Computed values

DFT-PBEsol run on (100)-oriented AlGaPd surface (I4mm, No. 107), 8.3 Å thin film finished: work function = 4.67 eV
DFT-PBEsol run on SnInPd2Sr, (100) thin film, thickness ≈ 9 Å, indices referred to the ordered cell, Pb substituted for the outermost Sn finished: work function = 3.73 eV
DFT-r2SCAN run on Ba2Sr2Zn, (001) film, about 13 Å thick (on the ordered crystal's own axes), with La for the outermost Sr finished: work function = 2.63 eV
HISS run on (10-10)-oriented AuNiPd2 surface (R-3m, No. 166), 6.4 Å thin film (remark: doubtful) finished: work function = 4.73 eV
r²SCAN+SOC run on (10-10)-oriented Pd6Ge2Sb surface (P-62m, No. 189), 6.2 Å thin film finished: work function = 4.52 eV
DFT-r2SCAN run on (11-20)-oriented IrHfGe surface (P6_3mc, No. 186), 10.6 Å thin film (remark: doubtful: the cells may differ in a second way, such as a distortion that only some of them made, so their differences needn't come from the stated change) finished: work function = 4.40 eV
vdW-DF2 run on (110)-oriented In2GeSTe2 surface (I4mm, No. 107), 11.8 Å thin film finished: work function = 4.36 eV
r²SCAN+rVV10 run on (110)-oriented Ga-III surface, 6.0 Å thin film (remark: doubtful) finished: work function = 4.68 eV; vs expt.: Ga (Cmce): work function = 4.32 eV (polycrystal, photoelectric effect)
MGGAC run on (110)-oriented Au6PdMg surface (Fmmm, No. 69), 11.7 Å thin film finished: work function = 4.83 eV
MS-B86bl run on GaGe2Bi, (110) thin film, t ≈ 8 Å, outermost Bi atoms replaced with Sn finished: work function = 4.23 eV
DFT-PBEsol run on (100)-oriented In2Te surface (C2/m, No. 12), 12.9 Å thin film finished: work function = 4.42 eV
optB88-vdW run on TaSe2 (R-3m), sheet, 1 layer finished: work function = 4.95 eV; vs expt.: TaSe2 (P63/mmc): work function = 5.5 eV (film, 4 layers, in-situ ultraviolet photoemission)
DFT-r2SCAN run on (001)-oriented Ni5Pt6P surface (Immm, No. 71), 11.5 Å thin film finished: work function = 5.23 eV
DFT-PBEsol run on RhSb, (001) thin film, around 10 Å in thickness finished: work function = 4.69 eV
DFT-HSE06 run on (001)-oriented Ni4ScAs2 surface (P4_2/mnm, No. 136), 5.6 Å thin film finished: work function = 4.42 eV
DFT-r2SCAN run on (100)-oriented Ag3MnS4 surface (I-42m, No. 121), 11.2 Å thin film finished: work function = 5.83 eV
DFT-r2SCAN run on (11-20)-oriented ZnAg4Mg2Ba surface (R-3m, No. 166), 9.2 Å thin film finished: work function = 3.39 eV
DFT-HSE06 run on (110)-oriented MgBa5 surface (P4/mmm, No. 123), 6.1 Å thin film finished: work function = 2.36 eV
DFT-r2SCAN run on Pd5AgZn4 (P4/mmm), (101) surface, 11.4 Å film (remark: doubtful) finished: work function = 4.15 eV
DFT (LDA) run on RuCuAl4 (P4/mmm), (101) surface, 13.4 Å film finished: work function = 4.48 eV
DFT-r2SCAN run on (100)-oriented SnIr2LaSb surface (P4/nmm, No. 129), 4.4 Å thin film finished: work function = 3.80 eV
r²SCAN+rVV10 run on TiTaW2 (Imm2), (010) surface, 9.0 Å film finished: work function = 4.90 eV
DFT-PBEsol run on (11-20)-oriented HfPo surface (P6_3/mmc, No. 194), 9.3 Å thin film finished: work function = 3.68 eV
DFT (LDA) run on (100)-oriented Al4RuMo surface (Cmmm, No. 65), 9.0 Å thin film finished: work function = 4.60 eV
r²SCAN+rVV10 run on CoAl3 (P63/mmc), (0001) surface, 3.7 Å film finished: work function = 3.98 eV
DFT-PBEsol run on TaN (P-62m), (10-10) surface, 16.5 Å film finished: work function = 4.45 eV; vs expt.: TaN (phase not stated): work function = 4.3 eV (film, approximate, gate metal)
DFT-r2SCAN run on (010)-oriented PdPt5Ge2Si surface (Amm2, No. 38), 11.4 Å thin film finished: work function = 4.98 eV
DFT-r2SCAN run on (101)-oriented BiSn2Ga2 surface (I4/mmm, No. 139), 3.8 Å thin film finished: work function = 4.31 eV
DFT-PBEsol run on (100)-oriented Nb3AsP2 surface (Fdd2, No. 43), 5.9 Å thin film finished: work function = 3.88 eV
BLYP run on Al3CuRu2, (010) thin film, ~12 Å thick ({110} of the parent cubic lattice), outermost Ru replaced by Ir finished: work function = 4.20 eV
DFT-r2SCAN run on Fe2Sb3 (R-3c), (10-11) surface, 7.8 Å film (remark: doubtful) finished: work function = 4.54 eV
DFT-r2SCAN run on Sc2N (R-3m), (11-20) surface, 6.4 Å film finished: work function = 3.15 eV